Within HSE06, Cs₂GeCl₅Br (I4mm) (+3% uniaxial strain along [001]) is found to have an average volume per atom of 33 A^3/atom.

zircon-type VGdO₄ was studied in PBEsol, where its average volume per atom equals 14 A^3/atom. Experiment gives VGdO4 (I41/amd) a volume of 13.63 Å³/atom (diffraction).

Within r2SCAN, Hg2Zn5Se2Te5 (R3m) is found to have an average volume per atom of 29 A^3/atom.

Sc₃LaO₆ (Imm2) (+1% biaxial strain in the (010) plane) was studied in SevenNet-0+D3(BJ) (machine-learned potential), where its average volume per atom equals 13 A^3/atom.

Within optPBE-vdW, MoCr4In (F-43m) is found to have an average volume per atom of 14 A^3/atom.

MoTa₂S₄Te₂ (P3m1) was studied in rev-vdW-DF2, where its average volume per atom equals 22 A^3/atom.

Within r2SCAN+D3(BJ), AlSBr (P21/m) is found to have an average volume per atom of 26 A^3/atom.

NbCrSi3C5 (P3m1) was studied in SevenNet-l3i5 (machine-learned potential), where its average volume per atom equals 11 A^3/atom.

NiLuP₂ (P4/nmm) was studied in MACE-MPA-0 (machine-learned potential), where its average volume per atom equals 16 A^3/atom.

CoFe₃N₄ (P4̄3m) (+0.5% biaxial strain in the (001) plane) was studied in OFR2, where its average volume per atom equals 9 A^3/atom.

In₂S₃ (Cm) was studied in SevenNet-0 (machine-learned potential), where its average volume per atom equals 31 A^3/atom. Measurements on In2S3 (R-3c) find a volume of 21.83 Å³/atom (diffraction).

Within PBEsol, Ag₃Cs₃As₂ (R3̄m) is found to have an average volume per atom of 32 A^3/atom.

Within PBEsol, LaAlF6 (Fm-3m) (+2% uniaxial strain along [110]) is found to have an average volume per atom of 18 A^3/atom.

RbCaSbBr6 (P-31c) was studied in PET-OMat-S (machine-learned potential), where its average volume per atom equals 41 A^3/atom.

Within r2SCAN, La2PO2 (I4/mmm) is found to have an average volume per atom of 21 A^3/atom.

SmAgGe (Cmc21) was studied in PET-OMat-S (machine-learned potential), where its average volume per atom equals 22 A^3/atom.

L21 AlCo₂Ta was studied in EAM (force field), where its average volume per atom equals 14 A^3/atom.

MoV₂Ge₂ (P4/mbm) (+2% biaxial strain in the (110) plane) was studied in PBEsol, where its average volume per atom equals 15 A^3/atom.

Within r2SCAN, MoPbBa₂O₆ (I4/m) is found to have an average volume per atom of 16 A^3/atom.

Within LDA, ordered HgGa₁.₅Al₀.₅In (Immm) is found to have an average volume per atom of 20 A^3/atom.

Within MACE-MPA-0 (machine-learned potential), Tl₂CsOCl (P4/mbm) is found to have an average volume per atom of 32 A^3/atom.

Sn₄Au₂Co (C2/m) was studied in r2SCAN, where its average volume per atom equals 22 A^3/atom.

Within mBEEF, CaBPO₅ (P3₂21) is found to have an average volume per atom of 11 A^3/atom. In the lab, it shows a volume of 10.65 Å³/atom (diffraction).

Within PBEsol, ThMn2Si2 (I4/mmm) (spins parallel) is found to have an average volume per atom of 16 A^3/atom. As measured, ThMn2Si2 (I4/mmm) has a volume of 16.97 Å³/atom (diffraction).

Within r2SCAN, Fe2Cr3O12 (P21/c) (remark: not the ground state) is found to have an average volume per atom of 14 A^3/atom.

Within PBEsol, Al₈N₄P₂SbAs (Cm) is found to have an average volume per atom of 15 A^3/atom.

Within PBEsol, CoPb₂PO₆ (Fm3̄m) is found to have an average volume per atom of 11 A^3/atom.

Mg₂PbSeTe₂ (P3m1) (at 2 GPa) was studied in PET-OMAD-S (machine-learned potential), where its average volume per atom equals 33 A^3/atom.

Within r2SCAN, CdAs₂ (I4₁22) (+2% biaxial strain in the (110) plane) is found to have an average volume per atom of 26 A^3/atom.

Co4PtAl5 (P4/mmm) (-0.8% biaxial strain in the (001) plane) was studied in SG4, where its average volume per atom equals 12 A^3/atom.

ordered Si₀.₅Ge₀.₃Sn₀.₂ (Cm) (-1.5% uniaxial strain along [001]) was studied in GFN1-xTB (tight binding), where its average volume per atom equals 24 A^3/atom.

ordered HfSi₀.₅Ge₀.₅ (Pmc2₁) was studied in r2SCAN, where its average volume per atom equals 17 A^3/atom.